Calculated properties

PBE+D3(BJ) gives BiSbSTe2 (R3m) a theoretical minimum vertical band gap of 0.524 eV.
AM05 predicts that the AlGaAs2 (010) surface (#8) (9.9 Å film) has a theoretical minimum vertical band gap of 1.729 eV.
WC gives the gallium(II) chloride (001) surface (#52) (4.7 Å film) a theoretical minimum vertical band gap of 4.168 eV.
HSE06 gives a nanosheet of ScBi2SbTe6 (#8) (1 layer) a theoretical minimum vertical band gap of 1.858 eV.
In experiments on In3AlP4 (alloy, P63mc), the band gap is 2.05 eV (nanostructure, 300 K, cathodoluminescence). HSE06@PBE predicts that the In3AlP4 (11-20) surface (#156) (8.1 Å film) has a theoretical minimum vertical band gap of 2.446 eV.
PBE predicts that PbSi2C3 (#44) has a theoretical minimum vertical band gap of 0.803 eV.
Experimentally, bulk LiNbO3 (R3c) has a smallest direct gap of 4.3 eV (single crystal, 298 K, direct transition). r2SCAN gives the ferroelectric LN (11-20) surface (#161) (5.2 Å film) a theoretical minimum vertical band gap of 3.833 eV.
HSE06 gives the In3GaAlSb5 (11-20) surface (#160) (9.0 Å film) a theoretical minimum vertical band gap of 1.485 eV.
HSE06@PBE gives a (110) film of Si2N2O (about 9 Å thick) a theoretical minimum vertical band gap of 5.372 eV.
PBE+D3 gives the CaMg2Sb2 (10-11) surface (#164) (7.1 Å film) a theoretical minimum vertical band gap of 1.152 eV.
AM05 predicts that a film, in (010) orientation, of zirconium dioxide (about 10 Å thick) has a theoretical minimum vertical band gap of 3.272 eV.
HSE06 gives lanthanum yttrium oxide (#164) a theoretical minimum vertical band gap of 5.245 eV.
HSE06@PBE predicts that the InAl2PAs2 (100) surface (#44) (6.1 Å film) has a theoretical minimum vertical band gap of 1.350 eV.
Experimentally, bulk YTaO4 (C2/c) has a band gap of 5.0 eV (transmittance). HSE06@PBE gives the yttrium tantalate (100) surface (#4) (15.3 Å film) a theoretical minimum vertical band gap of 4.801 eV.
As measured, bulk Ga2O3 (β, monoclinic, C2/m) has a smallest direct gap of 4.76 eV. HSE06@PBE gives the beta-gallium(III) oxide (100) surface (#12) (17.9 Å film) a theoretical minimum vertical band gap of 3.964 eV.
GLLB-SC predicts that SnGeS2 (#26) has a theoretical minimum vertical band gap of 2.038 eV.
r2SCAN predicts that La2SSe2 (#187) has a theoretical minimum vertical band gap of 1.835 eV.
When bulk SrSiN2 (P21/c) is measured, the optical gap is 4.2 eV (roughly, at an unstated temperature). HSE06@PBE gives the SrSiN2 (010) surface (#14) (10.9 Å film) a theoretical minimum vertical band gap of 3.282 eV.
HSE06@PBE predicts that GeSiO4 (#9) has a theoretical minimum vertical band gap of 6.216 eV.
When bulk SiC (cubic, F-43m) is measured, the smallest direct gap is 6.0 eV (300 K). HSE06 predicts that the zinc-blende silicon carbide (110) surface (9.3 Å film, hydrogen-capped) has a theoretical minimum vertical band gap of 2.986 eV.
r2SCAN predicts that the In2AlSb3 (11-20) surface (#156) (6.8 Å film) has a theoretical minimum vertical band gap of 0.763 eV.
PBEsol gives ZrSiC2 (#186) a theoretical minimum vertical band gap of 0.847 eV.
Experimentally, bulk C (Fd-3m) has a smallest direct gap of 7.3 eV (ultraviolet reflectance with Kramers-Kronig analysis). PBE predicts that a (10-10)-oriented surface of hexagonal diamond (carbon) (8.7 Å film, hydrogen-capped) has a theoretical minimum vertical band gap of 2.175 eV.
PBEsol gives the GaAl2P2As (11-20) surface (#156) (7.8 Å film) a theoretical minimum vertical band gap of 1.397 eV.